Li2Cd2In2Te5Se (P1) by MACE-MPA-0 (machine-learned potential) -> mean atomic volume 33 A^3/atom
NaO (Immm) by r²SCAN+rVV10 -> mean atomic volume 13 A^3/atom [experiment: NaO (P-62m): volume 12.48 Å³/atom (diffraction)]
Ta2Nb2Cr3 (P3m1) by PET-OMat-S (machine-learned potential) -> mean atomic volume 16 A^3/atom
Ag3Cu2 (P-3m1) by PET-MAD-S 1.6 (machine-learned potential) -> mean atomic volume 16 A^3/atom
Cu2GeSe3 (Cm) by DFT-PBEsol (remark: doubtful: it relaxed to a cell whose proportions differ from the given one's by over 8%) -> mean atomic volume 21 A^3/atom [experiment: Cu2GeSe3 (Cc): volume 21.48 Å³/atom (293 K, diffraction)]
CaRuB (P4/nmm) by PET-OMat-S (machine-learned potential) -> mean atomic volume 22 A^3/atom
orthorhombic YInO3 by r²SCAN+rVV10 -> mean atomic volume 13 A^3/atom [experiment: YInO3 (P63cm): volume 13.86 Å³/atom (diffraction)]
Cu3Au5In (Cm) by DFT-PBEsol -> mean atomic volume 16 A^3/atom
TaNb2W6Al3 (Immm) by DFT-r2SCAN -> mean atomic volume 16 A^3/atom
Hf2VPt (P4/mmm) by MACE-MPA-0 (machine-learned potential) -> mean atomic volume 18 A^3/atom
NaAlSe2 (C2/m) by DFT-r2SCAN -> mean atomic volume 31 A^3/atom [experiment: NaAlSe2 (C2/c): volume 24.88 Å³/atom (diffraction)]
GaAlSb2 (Pmn2_1) by PET-OMat-S (machine-learned potential) -> mean atomic volume 30 A^3/atom
Cs2AlGaC4O12 (P-1) by MACE-MPA-0 (machine-learned potential) -> mean atomic volume 14 A^3/atom
NbNiCuAl (F-43m) by r²SCAN+rVV10 -> mean atomic volume 13 A^3/atom
La6C2BiSb (Fm-3m) by MACE-MPA-0 (machine-learned potential) -> mean atomic volume 27 A^3/atom
KHS (R3m) by MACE-MPA-0 (machine-learned potential) -> mean atomic volume 25 A^3/atom
Co3Pt2Al (P4/mmm) by DFT-PBEsol -> mean atomic volume 12 A^3/atom
YSc2InN4 (Imma) by SevenNet-l3i5 (machine-learned potential) -> mean atomic volume 13 A^3/atom
Y5CuIn4 (P4/mmm) by DFT-PBEsol -> mean atomic volume 24 A^3/atom
K2LiHgF6 (Fm-3m) by r²SCAN-L -> mean atomic volume 14 A^3/atom
Pb4Bi2IBr (P2/m) by PET-MAD-S 1.6 (machine-learned potential) -> mean atomic volume 37 A^3/atom
BaSr2V2O8 (R3m) by DFT-r2SCAN -> mean atomic volume 15 A^3/atom
Zr6RuSi2 (P-62m) by DFT (LDA) -> mean atomic volume 19 A^3/atom
Sc8Te11Se (C2) by MACE-MPA-0 (machine-learned potential) -> mean atomic volume 30 A^3/atom